Computed values

r2SCAN+D3(BJ) run on rhombohedral TaTe₂H (R3m) finished: calculated density = 8.866 g/cm³, average nearest-neighbor distance = 2.450 Å, cell parameter a = 3.592 Å, unit-cell parameter c = 21.98 Å, average distance from the Te site to its 6 nearest neighbors = 2.828 Å
DFT (PBEsol) run on rhombohedral ordered Cs₀.₅Na₀.₅H (R3m) finished: G_Hill = 5.48 GPa, aggregate Young's modulus Y (VRH) = 14.69 GPa, C11 = 26.03 GPa, C12 = 12.48 GPa, C13 = 4.50 GPa
DFT (PBEsol) run on tetragonal TiMoGe (P4/nmm) finished: V/N = 15 Å³/atom
PET-OMAD-S (machine-learned potential) run on Ta3NbTi2C6 (P3m1) finished: formation energy per atom = -0.8 eV atom⁻¹
AK13 run on tetragonal Tl₂HSI (P4mm) finished: electron band mass = 0.59 m0
DFT (r2SCAN) run on thortveitite-type scandium pyrogermanate (C2/m), +1.5% biaxial strain in the (100) plane, other dimensions held finished: lowest ω_opt(Γ) (< 0 if imaginary) = 53.31 cm⁻¹
MACE-MPA-0+D3(BJ) (machine-learned potential) run on triclinic CF₅NS₂ (P1̄), at 1 GPa finished: V/N = 14 Å³/atom [observed: CF5NS2 (P-1) at ambient pressure: volume = 15.72 Å³/atom (diffraction)]
DFT (PBEsol) run on tetragonal Cu₃Al (I4/mmm) (remark: without LO-TO splitting) finished: ω_max(Γ) = 295 cm⁻¹
PET-MAD-S 1.6 (machine-learned potential) run on trigonal Hf₄Al₂CN (P3̄m1) finished: V/N = 16 Å³/atom
DFT (r2SCAN) run on K2TeBr4I2 (I4/m), +3% biaxial strain in the (001) plane finished: static dielectric constant κ = 10
DFT (r2SCAN) run on SrRuO3 (I4/mcm), +1% uniaxial strain along [001] finished: lowest ω_opt(Γ) (< 0 if imaginary) = -60.24 cm⁻¹
PBEsol+DMFT run on tetragonal SrTiPt (P4/nmm) finished: long-time d-shell moment in the paramagnet (maximum over sites) = 0.228 Bohr magnetons, instantaneous d-shell moment (maximum over sites) = 1.667 Bohr magnetons, quasiparticle mass enhancement 1/Z = 1.147
DFT (PBEsol) run on cubic TiCu₂Al (Fm3̄m), +3% uniaxial strain along [110] finished: V/N = 13 Å³/atom [observed: unstrained TiCu2Al (Fm-3m): volume = 13.66 Å³/atom (diffraction)]
hybrid DFT (HSE06) run on D022 niobium trialuminide (I4/mmm), -0.8% biaxial strain in the (110) plane finished: V/N = 16 Å³/atom
PET-OMAD-S (machine-learned potential) run on rhombohedral Ga₂Al₃P₂Sb₃ (R3m), at 6 GPa (remark: without LO-TO splitting) finished: ω_max(Γ) = 418 cm⁻¹
MACE-MPA-0+D3(BJ) (machine-learned potential) run on TbAgTe2 (P-421m) finished: V/N = 28 Å³/atom
DFT (r2SCAN) run on tetragonal Ru₂Ni₂GeSi (P4mm) finished: N(E) within ~0.2 eV of EF = 0.503 states/eV per atom, electron spin polarization in an energy window around EF = -40.18 %, maximum local spin moment = 1.165 Bohr magnetons
DFT (PBEsol) run on paramontroseite vanadium dioxide (Pnma), -1.2% biaxial strain in the (010) plane finished: V/N = 10 Å³/atom [observed: unstrained VO2 (Pnma): volume = 11.21 Å³/atom (diffraction)]
DFT (r2SCAN) run on LaY3Se8 (Cm) finished: V/N = 28 Å³/atom
PET-OMAD-S (machine-learned potential) run on trigonal TaW₂MoP₄ (P3m1) finished: G_Hill = 118.2 GPa, aggregate Young's modulus Y (VRH) = 301.7 GPa, C11 = 305.2 GPa, C12 = 132.5 GPa, C13 = 192.7 GPa, C33 = 444.3 GPa
DFT (LDA) run on trigonal LiSrRhF₆ (P312) finished: V/N = 13 Å³/atom
SevenNet-0 (machine-learned potential) run on NbRu2CN2 (Amm2) finished: V/N = 11 Å³/atom
DFT (r2SCAN) run on rhombohedral Mg₂Hg₂ZnS₅ (R3m) finished: calculated density = 4.811 g/cm³, average nearest-neighbor distance = 2.440 Å, cell parameter a = 4.040 Å, unit-cell parameter c = 49.48 Å, average distance from the S site to its 4 nearest neighbors = 2.476 Å
SG4 run on CdAl2SeTe3 (P1) finished: V/N = 30 Å³/atom